First-principles data

HSE06 hybrid DFT gives $\mathrm{V_{O}}^{0}$ (next to 3 Zr) in PZO (P2$_{1}$/c) (40-atom supercell) a calculated largest eigenvalue gap in the neighborhood of the Fermi level of 2.074 eV and a calculated energy separation between the highest filled and lowest empty states of 1.783 eV.
optB86b-vdW predicts that Ga$_{2}$HgS$_{2}$Se$_{2}$ (C2) has a calculated largest eigenvalue gap in the neighborhood of the Fermi level of 1.114 eV and a calculated energy separation between the highest filled and lowest empty states of 1.114 eV.
DFT-LDA predicts that In$_{5}$RbS$_{8}$ (C2/m) has a calculated largest eigenvalue gap in the neighborhood of the Fermi level of 1.201 eV and a calculated energy separation between the highest filled and lowest empty states of 1.201 eV.
M08-SO gives $\mathrm{Sb_{S}}$ (site 2 of 2) in Cd$_{4}$S$_{3}$Te (P$\bar{4}$m2) (1/12 substitution) (remark: doubtful) a calculated largest eigenvalue gap in the neighborhood of the Fermi level of 0.402 eV, a net magnetic moment of the simulation cell (spin only) of 1 μB and a largest local spin magnetic moment μ$_{spin}$ of 0.458 μB.
PBE0 gives AlGa$_{3}$P$_{4}$ (C222$_{1}$) a calculated largest eigenvalue gap in the neighborhood of the Fermi level of 2.940 eV and a calculated energy separation between the highest filled and lowest empty states of 2.940 eV.
HSE06 hybrid DFT predicts that a neutral Ge-on-Se antisite in PtGeS2Se (C2/m) (30-atom cell) has a calculated largest eigenvalue gap in the neighborhood of the Fermi level of 1.694 eV and a calculated energy separation between the highest filled and lowest empty states of 1.694 eV.
DFT-LDA predicts that $\mathrm{P_{Sb}}^{0}$ (next to 3 Al and 1 In) in Al$_{5}$In$_{2}$P$_{4}$Sb$_{3}$ (Cm) (70-atom supercell) has a calculated largest eigenvalue gap in the neighborhood of the Fermi level of 0.500 eV and a calculated energy separation between the highest filled and lowest empty states of 0.500 eV.
MVS predicts that Pt$_{5}$S$_{8}$Se$_{2}$ (P$\bar{3}$m1) has a calculated largest eigenvalue gap in the neighborhood of the Fermi level of 0.774 eV and a calculated energy separation between the highest filled and lowest empty states of 0.774 eV.
HSE06 hybrid DFT gives $\mathrm{Se_{i}}^{0}$ in Pb$_{3}$SSe$_{3}$Sn (Amm2) (32-atom supercell) (remark: doubtful: the cells may differ in a second way, such as a distortion that only some of them made, so their differences needn't come from the stated change) a calculated largest eigenvalue gap in the neighborhood of the Fermi level of 0.296 eV and a calculated energy separation between the highest filled and lowest empty states of 0.296 eV.
vdW-DF-C09 predicts that $\mathrm{Cu_{Zn}}$ (site 1 of 6) in Mg$_{2}$S$_{7}$SeZn$_{6}$ (Cm) (1/12 substitution) has a calculated largest eigenvalue gap in the neighborhood of the Fermi level of 2.001 eV and a calculated energy separation between the highest filled and lowest empty states of 0.000 eV.
r²SCANh predicts that BaCl$_{4}$Pd (Pbcn) has a calculated largest eigenvalue gap in the neighborhood of the Fermi level of 2.836 eV and a calculated energy separation between the highest filled and lowest empty states of 2.521 eV.
LAK predicts that $\mathrm{V_{Ra}}^{0}$ in F$_{6}$MnRa$_{2}$ (P$\bar{3}$m1) (27-atom supercell) (remark: doubtful: the cell's symmetry or starting geometry may have kept it from a lower structure) has a calculated largest eigenvalue gap in the neighborhood of the Fermi level of 2.740 eV and a calculated energy separation between the highest filled and lowest empty states of 0.000 eV.
SG4 gives $\mathrm{Te_{P}}$ in As$_{2}$CsMg$_{4}$P (P4/mmm) (1/4 substitution) a calculated largest eigenvalue gap in the neighborhood of the Fermi level of 0.936 eV and a calculated energy separation between the highest filled and lowest empty states of 0.000 eV.
r²SCAN+D3(BJ)-ATM gives $\mathrm{In_{Zn}}$ (site 2 of 2) in CdHgS$_{3}$Zn (Pmm2) (1/4 substitution) a calculated largest eigenvalue gap in the neighborhood of the Fermi level of 0.907 eV and a calculated energy separation between the highest filled and lowest empty states of 0.000 eV.
HSE06+D3(BJ) gives Sb$_{2}$SeTe$_{2}$ (P$\bar{1}$) a calculated largest eigenvalue gap in the neighborhood of the Fermi level of 0.340 eV and a calculated energy separation between the highest filled and lowest empty states of 0.340 eV. In the lab, Sb2SeTe2 (alloy, R-3m) shows a band gap of 0.24 eV (300 K, infrared transmission).
GW (G0W0@r²SCAN) predicts that $\mathrm{Si_{C}}$ in beta-cadmium oxalate (Si doping level: 8.33%) (remark: doubtful: differences from other cells or methods may come from unequal k-meshes, smearings or other settings) has a calculated largest eigenvalue gap in the neighborhood of the Fermi level of 5.421 eV and a calculated energy separation between the highest filled and lowest empty states of 5.421 eV.